PET-OMat-S (machine-learned potential) gives monoclinic Pt2GeSi in P21/m, #11 a shear modulus (Hill average) of 50.21 GPa and a Young's modulus (Hill average) of 135.9 GPa. PET-MAD-S 1.6 (machine-learned potential) gives trigonal Sn5Si in P-3m1, #164 a shear modulus (Hill average) of 21.80 GPa, a Young's modulus (Hill average) of 56.10 GPa, an elastic constant C11 of 76.25 GPa, an elastic constant C12 of 29.40 GPa, an elastic constant C13 of 24.90 GPa and an elastic constant C33 of 83.64 GPa. GFN1-xTB (tight binding) predicts that orthorhombic TaW7 in Cmmm, #65 has a shear modulus (Hill average) of 139.0 GPa, a Young's modulus (Hill average) of 357.9 GPa, a Poisson's ratio (Hill average) of 0.288, a longitudinal speed of sound in a polycrystal of 5.106 km/s, a transverse speed of sound in a polycrystal of 2.787 km/s and an elastic Debye temperature of 359.7 K. PET-OMat-S (machine-learned potential) gives trigonal CrMoN2 in P-3m1, #164 a shear modulus (Hill average) of 183.6 GPa, a Young's modulus (Hill average) of 448.8 GPa, an elastic constant C11 of 409.9 GPa, an elastic constant C12 of 100.7 GPa, an elastic constant C13 of 223.3 GPa and an elastic constant C33 of 653.3 GPa. DFT-PBEsol gives monoclinic In2PAs in Pm, #6 a shear modulus (Hill average) of 28.70 GPa, a Young's modulus (Hill average) of 74.33 GPa, a Poisson's ratio (Hill average) of 0.295, a Vickers hardness (empirical estimate) of 4.333 GPa, a longitudinal speed of sound in a polycrystal of 4.354 km/s and a transverse speed of sound in a polycrystal of 2.348 km/s. PET-OMat-S+D3(BJ) (machine-learned potential) predicts that orthorhombic IrSbTe in Pca21, #29 has a shear modulus (Hill average) of 83.85 GPa and a Young's modulus (Hill average) of 209.3 GPa. MACE-MPA-0 (machine-learned potential) predicts that monoclinic ScAlO3 in Cc, #9 has a shear modulus (Hill average) of 43.76 GPa and a Young's modulus (Hill average) of 113.4 GPa. In experiments on ScAlO3 (perovskite, Pnma), the shear modulus is 140 GPa (isotropic aggregate value). MACE-MPA-0 (machine-learned potential) predicts that trigonal CoCuAl2 in P3m1, #156 has a shear modulus (Hill average) of 45.56 GPa, a Young's modulus (Hill average) of 121.8 GPa, an elastic constant C11 of 184.1 GPa, an elastic constant C12 of 95.61 GPa, an elastic constant C13 of 84.84 GPa and an elastic constant C33 of 221.8 GPa. rigid-ion Morse (force field) predicts that rhombohedral CuAlTi2O6 in R3, #146 has a shear modulus (Hill average) of 80.67 GPa, a Young's modulus (Hill average) of 211.8 GPa, an elastic constant C11 of 356.6 GPa, an elastic constant C12 of 142.1 GPa, an elastic constant C13 of 87.32 GPa and an elastic constant C33 of 352.3 GPa. MACE-MPA-0 (machine-learned potential) gives TaVO4 in P-421m a shear modulus (Hill average) of 90.14 GPa, a Young's modulus (Hill average) of 234.9 GPa, an elastic constant C11 of 256.8 GPa, an elastic constant C12 of 172.7 GPa, an elastic constant C13 of 140.5 GPa and an elastic constant C33 of 379.0 GPa. DFT-PBE gives hexagonal AuGaO2 in P63/mmc, #194 (on the lattice of AgGaO2) a shear modulus (Hill average) of 55.36 GPa, a Young's modulus (Hill average) of 148.1 GPa, an elastic constant C11 of 229.2 GPa, an elastic constant C12 of 92.79 GPa, an elastic constant C13 of 92.84 GPa and an elastic constant C33 of 391.9 GPa. PET-MAD-S 1.6 (machine-learned potential) predicts that monoclinic HfNb in Cm, #8 has a shear modulus (Hill average) of 28.75 GPa and a Young's modulus (Hill average) of 78.97 GPa. SevenNet-0 (machine-learned potential) predicts that trigonal Sn2PbSeTe2 in P3m1, #156 has a shear modulus (Hill average) of 12.54 GPa, a Young's modulus (Hill average) of 34.00 GPa, an elastic constant C11 of 56.83 GPa, an elastic constant C12 of 31.41 GPa, an elastic constant C13 of 31.44 GPa and an elastic constant C33 of 52.51 GPa. PET-MAD-S 1.6 (machine-learned potential) gives monoclinic Y2Cl3Br3 in Pm, #6 a shear modulus (Hill average) of 11.48 GPa and a Young's modulus (Hill average) of 27.81 GPa. MACE-MPA-0+D3(BJ) (machine-learned potential) gives tetragonal CaAl2HfO6 in P4/mmm, #123 a shear modulus (Hill average) of 125.1 GPa, a Young's modulus (Hill average) of 310.5 GPa, an elastic constant C11 of 352.4 GPa, an elastic constant C12 of 129.3 GPa, an elastic constant C13 of 113.7 GPa and an elastic constant C33 of 382.2 GPa. MACE-MPA-0 (machine-learned potential) gives tetragonal Ba3Au2O6 in I4/mmm, #139 a shear modulus (Hill average) of 27.01 GPa, a Young's modulus (Hill average) of 72.81 GPa, an elastic constant C11 of 126.4 GPa, an elastic constant C12 of 73.89 GPa, an elastic constant C13 of 58.89 GPa and an elastic constant C33 of 94.88 GPa. DFT-PBEsol predicts that fluorite-type BaBr2 in Fm-3m has a shear modulus (Hill average) of 10.46 GPa, a Young's modulus (Hill average) of 27.91 GPa, an elastic constant C11 of 49.10 GPa, an elastic constant C12 of 17.68 GPa and an elastic constant C44 of 7.92 GPa. DFT-PBE predicts that GaN has a shear modulus (Hill average) of 104.1 GPa, a Young's modulus (Hill average) of 260.7 GPa, an elastic constant C11 of 328.8 GPa, an elastic constant C12 of 118.6 GPa and an elastic constant C13 of 82.27 GPa. Experimentally, GaN (P63mc) has a shear modulus of 118 GPa, a Young's modulus of 295 GPa (nanoindentation), a C11 of 390 GPa (298 K), a C12 of 145 GPa (single crystal, 300 K) and a C13 of 106 GPa (single crystal, 300 K). MACE-MPA-0 (machine-learned potential) predicts that orthorhombic Hf4Zr3Mn in Pmm2, #25 has a shear modulus (Hill average) of 32.66 GPa and a Young's modulus (Hill average) of 85.92 GPa. DFT-PBEsol predicts that trigonal CdZnO2 in P3m1, #156 has a shear modulus (Hill average) of 24.66 GPa, a Young's modulus (Hill average) of 69.13 GPa, an energy relative to the R3m structure of -6.23 meV/atom, a Poisson's ratio (Hill average) of 0.401, a longitudinal speed of sound in a polycrystal of 4.872 km/s and a transverse speed of sound in a polycrystal of 1.977 km/s. SevenNet-l3i5 (machine-learned potential) predicts that monoclinic PtIrSi2 in P21/m, #11 has a shear modulus (Hill average) of 34.24 GPa and a Young's modulus (Hill average) of 96.52 GPa. PBE+U predicts that zinc-blende CdSe in F-43m, #216 has a shear modulus (Hill average) of 15.07 GPa, a Young's modulus (Hill average) of 40.69 GPa, an elastic constant C11 of 56.87 GPa, an elastic constant C12 of 39.49 GPa and an elastic constant C44 of 21.79 GPa. Measurements on CdSe (F-43m) find a Young's modulus of 53 GPa (film, on GaSb (211)B substrate, nanoindentation). Measurements on CdSe (P63mc) find a shear modulus of 15.3 GPa. PET-OMat-S (machine-learned potential) gives Hf2MoMnAl2 in Amm2 a shear modulus (Hill average) of 66.11 GPa and a Young's modulus (Hill average) of 170.9 GPa. PET-MAD-S 1.6 (machine-learned potential) predicts that trigonal Mg6S3Se2Te in P3m1, #156 has a shear modulus (Hill average) of 18.01 GPa, a Young's modulus (Hill average) of 48.17 GPa, an elastic constant C11 of 75.87 GPa, an elastic constant C12 of 39.05 GPa, an elastic constant C13 of 34.76 GPa and an elastic constant C33 of 75.34 GPa.